Calculated properties

compound & space group & case & theory & remark & result & experiment \\
\hline
Cd4 Ni1 Se5 & R3m, No. 160 & at 2 GPa & PBEsol & - & a-axis length 4.133 angstrom; c 50.91 angstrom; density ρ 5.973 g/cm^3; mean nearest-neighbour distance 2.512 angstrom; average distance from the Ni site to its 4 nearest neighbors 2.380 angstrom & - \\
gamma-Si3N4 & Fd-3m & -0.8% biaxial strain in the (110) plane & r2SCAN & - & volume per atom 8 Å3/atom & unstrained Si3N4 (P63/m): volume = 10.39 Å³/atom (200 K, diffraction) \\
Ir1 Pt1 Ru1 W1 & Pmm2, No. 25 & - & PW91 & doubtful: it includes the strain energy of another functional's geometry & ΔE_f -0.2 eV atom⁻¹ & - \\
Hf1 S1 Se1 & P3m1, No. 156 & - & rev-vdW-DF2 & - & ΔE_f -1.6 eV atom⁻¹ & - \\